formula & symmetry & theory & volume [Å³ per atom] & observed \\
\hline
NaCuO & #139 & PBEsol & 15.0 & volume 15.27 Å³/atom (diffraction) \\
Pt3Pd6Tl2Cd & C2/m & HSE12s & 16.3 & - \\
InAl$_{3}$N$_{2}$As$_{2}$ & #156 & PBEsol & 17.3 & - \\
SrPtMg$_{2}$Si & #107 & PBEsol & 21.8 & - \\